DFT results

* monoclinic Ag2AuAl (space group #12): DFT-r2SCAN volume 16.6 Å³ per atom
* CaLaON (space group Pbcm): DFT-r2SCAN volume 18.9 Å³ per atom
* trigonal TlSrTbBr6 (space group #163): r2SCAN+rVV10 volume 37.3 Å³ per atom
* orthorhombic Ca3Cu2V3O12 (space group #70): r2SCAN+U volume 11.9 Å³ per atom
* Sc2MgIn (space group Cmcm): DFT-r2SCAN volume 22.4 Å³ per atom
* Sc4O5 (space group I4/m): DFT-r2SCAN volume 11.6 Å³ per atom
* monoclinic Cs2PaPu2Se6 (space group #12): r2SCAN+rVV10 volume 36.2 Å³ per atom
* cubic V6PtGa (space group #200): DFT-r2SCAN volume 13.7 Å³ per atom
* monoclinic Sc4GaSe2S (space group #10): DFT-r2SCAN volume 20.0 Å³ per atom
* Bi5Rh2O12 (space group C2/m): DFT-r2SCAN volume 14.1 Å³ per atom
* orthorhombic GdNiGe3 (space group #65): DFT-r2SCAN volume 18.1 Å³ per atom
* monoclinic Ca2Au2In3Al (space group #8): DFT-r2SCAN volume 22.6 Å³ per atom
* tetragonal Sr2Pt4CuP3 (space group #115): DFT-r2SCAN volume 17.9 Å³ per atom
* cubic K2Ir3O9 (space group #197): DFT-r2SCAN volume 14.8 Å³ per atom
* VP (space group I41md): DFT-r2SCAN volume 13.2 Å³ per atom; vs measured: VP (P63/mmc): volume 13.62 Å³/atom (diffraction)
* hexagonal PaHBr2 (space group #194): r2SCAN+rVV10 volume 23.2 Å³ per atom
* Rb2TlSbF6 (space group R3): DFT-r2SCAN volume 20.6 Å³ per atom
* triclinic YWO4Br (space group #2): DFT-r2SCAN volume 17.9 Å³ per atom
* trigonal Li2SrNiH8 (space group #164): DFT-r2SCAN volume 9.3 Å³ per atom
* NdCo2Si2 (space group I4/mmm): DFT-r2SCAN volume 15.3 Å³ per atom; vs measured: volume 15.54 Å³/atom (diffraction)
* tetragonal ordered Mg0.5Zn0.5Rh (space group #123): DFT-r2SCAN volume 13.9 Å³ per atom
* orthorhombic Ba2Ga3Sn (space group #25): DFT-r2SCAN volume 30.4 Å³ per atom
* La2YIn9 (space group P4/mmm): DFT-r2SCAN volume 26.2 Å³ per atom
* Mo5B3 (space group I4/mcm): DFT-r2SCAN volume 11.7 Å³ per atom